DFT-LDA predicts that neutral interstitial Sb in AlAs₄In₄Sb (Cm) (30-atom cell, from the pure elements) (remark: doubtful: it includes the strain energy of another functional's geometry) has a formation energy of 2.79 eV.
GGA-PBE predicts that the Ir-In compound IrIn₂ (Fddd) has an electronic DOS in a window of about ±0.4 eV centered on the Fermi energy of 0.543 states/eV per atom.
GGA-PBE predicts that a (010) slab of ordered Zr₀.₅Ti₀.₅Si₂ (Amm2) (7.2 Å film) has a vacuum work function of 4.35 eV.
optB88-vdW predicts that a two-dimensional (2D) nanosheet of HfSSe (P2₁/m) (2 layers) has a reciprocal of the direction-averaged inverse hole effective mass of 0.215 m_e.
PBE0@PBE predicts that ordered Ge₀.₂₅Si₀.₇₅ (P3m1) has a theoretical min. direct gap of 1.852 eV.
WC predicts that PbFCl-type CaClF (remark: doubtful) has a reciprocal of the direction-averaged inverse hole effective mass of 1.458 m_e.
HSE06 hybrid DFT predicts that a sheet of SnSSe (C2/m) (1 layer) has a theoretical energy band gap of 1.54 eV. In experiments on SnSSe (alloy, P-3m1), the band gap is 1.59 eV (nanostructure, diffuse reflectance).
PET-OMat-S (machine-learned potential) gives neutral B at an interstitial site in Pt-Au-Ag compound Pt₃Au₂Ag (Amm2) (36-atom cell, from the pure elements) a formation energy of -0.08 eV.